DFT results

| Crystal | Space group | System | Functional | Remark | Result | experiment |
|---|---|---|---|---|---|---|
| ScGaO3 | #155 | (0001) in-plane biaxial strain of +2.4% | PBE | - | energy difference ΔE with respect to the unstrained lattice 13.87 meV atom⁻¹; mean biaxial stress (tension positive) 8.225 GPa | - |
| Hf2TiO6 | #164 | - | r²SCAN | - | electron effective mass 2.24 mₑ | - |
| Bi4CrAl7O18 | P2 | - | PBE+U | - | formation enthalpy -2.8 eV atom⁻¹ | - |
| ordered In0.5Ga0.5S | - | 2D sheet, strained -2% along both in-plane axes | HSEsol | - | computed energy band gap 3.1 eV | - |
| PbGeSiO6 | #3 | - | r²SCAN | - | lattice constant a 5.410 Å; unit-cell edge length b 6.008 Å; lattice constant c 5.516 Å; mass per unit volume 4.246 g/cm^3; ⟨dNN⟩ 1.702 Å; β (conventional cell) 118.2 degrees | - |
| boron nitride (BN) | #187 | +1.6% biaxial strain in (0001), no Poisson relaxation | rev-vdW-DF2 | - | ⟨dNN⟩ 1.473 Å; shortest N–X distance (X in the first shell) 1.473 Å; longest N–X distance (X = first-shell neighbor) 1.473 Å | - |
| FeCoS2 | #44 | - | PBE | doubtful: it includes the strain energy of another functional's geometry | formation enthalpy -0.3 eV atom⁻¹ | - |
| FeCoO2 | P3m1 | +0.75% uniaxial strain along [0001] | MACE-MPA-0 (machine-learned potential) | - | energy difference ΔE with respect to the unstrained lattice 0.412 meV atom⁻¹; axial stress under uniaxial loading (tensile positive) 1.678 GPa | - |
| ordered BaZr0.5Ti0.5O3 | #225 | - | r²SCAN0 | - | computed minimum direct band gap 5.006 eV | - |
| ordered Al1.75Ga0.25NP | #6 | - | PBEsol | - | lattice constant a 6.008 Å; unit-cell edge length b 3.466 Å; lattice constant c 11.47 Å; mass per unit volume 3.049 g/cm^3; ⟨dNN⟩ 2.050 Å; β (conventional cell) 90.56 degrees | - |
| ZrWC2 | Pmm2 | - | LDA | - | density of electronic states g(E) within roughly 0.2 eV on either side of the Fermi level 0.740 states/eV per atom; average electron speed at the Fermi level 3.045 10⁵ m/s | - |
| Nb2WVO8 | #35 | (001) in-plane biaxial strain of -1.5% | r²SCAN | - | atomic volume 11 A^3/atom | - |
| IrCoCuAl | F-43m | - | r²SCAN | doubtful: it includes the strain energy of another functional's geometry | formation enthalpy -0.3 eV atom⁻¹ | - |
| Ta2NbW2C5 | #166 | P = 5 GPa | PBEsol | - | density of electronic states g(E) within roughly 0.2 eV on either side of the Fermi level 0.317 states/eV per atom | - |
| MoSSe | - | sheet, +2% biaxial strain in its plane | PBEsol | - | frequency of the lowest Γ-point optical mode (negative values denote imaginary frequencies) 124.7 cm⁻¹ | - |
| titania (TiO2) | #62 | - | LDA | doubtful | hole effective mass (harmonic mean over directions) 3.056 mₑ | TiO2 (anatase, I41/amd): hole mass 0.8 m_e |
| SrZr3O6 | #155 | P = 10 GPa | PBEsol | - | volume change -5.682 % | - |
| MgCuP | #62 | (100) in-plane biaxial strain of +1% | PBEsol | - | lattice constant a 6.423 Å; unit-cell edge length b 3.853 Å; lattice constant c 7.115 Å; mass per unit volume 4.483 g/cm^3; ⟨dNN⟩ 2.463 Å; shortest P–X distance (X in the first shell) 2.398 Å | MgCuP (Pnma): a = 6.532, b = 3.835, c = 7.17 Å (X-ray diffraction, on the paper's own axes) |
| YW2VO8 | P2/c | - | r²SCAN | - | highest spin moment of any atom 2.140 μB | - |
| Sr3HfF10 | Pmmm | - | PBE | - | computed energy band gap 5.1 eV | - |
| Ag2Mg2CS | #99 | - | PBEsol | - | electron effective mass 0.12 mₑ | - |
| Ge2Si | #31 | - | PBE | - | formation enthalpy 0.0 eV atom⁻¹ | - |
| Al6NP5 | C222 | - | PBE | - | mass per unit volume 2.451 g/cm^3; ⟨dNN⟩ 2.207 Å; lattice constant a 5.321 Å; unit-cell edge length b 15.84 Å; lattice constant c 5.319 Å; average first-shell bond length around the Al site 2.237 Å | - |
| PdNiGe2 | P21/m | - | PBEsol | - | density of electronic states g(E) within roughly 0.2 eV on either side of the Fermi level 0.352 states/eV per atom | - |